Calculated properties

Formula & Space group & System & Theory & Remark & Result & measured \\
\hline
Al1 In3 N4 & Pmm2, no. 25 & neutral missing aluminum atom, simulation box of 32 atoms & r2SCAN+D3(BJ) & - & calculated widest gap near the Fermi level 0.289 eV; calculated gap between filled and empty levels 0.289 eV & - \\
beta-MgMoO4 & C2/m & Pb substituting for Mo (site 1 of 2), 1 in 4 & PBEsol & - & calculated widest gap near the Fermi level 2.079 eV; calculated gap between filled and empty levels 0.169 eV & MgMoO4 (C2/m): optical gap 4.97 eV (the energy at which the edge's Urbach tails converge, from 100 to 500 K, by optical absorption, on a single crystal) \\
CuI (copper monoiodide) & - & neutral missing iodine atom in a sheet, simulation box of 36 atoms & HISS & - & calculated widest gap near the Fermi level 1.614 eV; calculated gap between filled and empty levels 0.931 eV; net spin moment of the cell 1 μB; largest spin moment on one atom 0.161 μB & - \\
Cd5 Hg1 S2 Se4 & P3, no. 143 & antimony-for-sulfur substitution (next to 3 Cd and 1 Hg), with 16.7% antimony & HSE06 & - & calculated widest gap near the Fermi level 0.704 eV; calculated gap between filled and empty levels 0.000 eV; net spin moment of the cell 1 μB; largest spin moment on one atom 0.267 μB & - \\
SnGe2Si5 & Pm & P substituting for Ge (next to 3 Si and 1 Sn), 1 in 8 & HSE06 & - & calculated widest gap near the Fermi level 0.626 eV; calculated gap between filled and empty levels 0.000 eV & - \\
F5 In1 Zn1 & C2/c, no. 15 & neutral missing fluorine atom (site 3 of 3), simulation box of 28 atoms & HSE06 & - & calculated widest gap near the Fermi level 3.385 eV; calculated gap between filled and empty levels 1.042 eV; net spin moment of the cell 1 μB; largest spin moment on one atom 0.185 μB & - \\
Cu2ZnSiS4 & Pmn21 & I substituting for S (site 2 of 3), 1 in 16 & BEEF-vdW & - & calculated widest gap near the Fermi level 0.952 eV; calculated gap between filled and empty levels 0.082 eV & undoped Cu2ZnSiS4 (orthorhombic, wurtzite-derived, Pmn21): band gap 3.04 eV \\
Br2 Se1 Sr2 & - & sulfur-for-bromine substitution in a sheet, substitution level 1/14 & HSE03 & doubtful: the step to a band edge, which was taken from another method's bands, may not hold here & calculated widest gap near the Fermi level 2.697 eV & - \\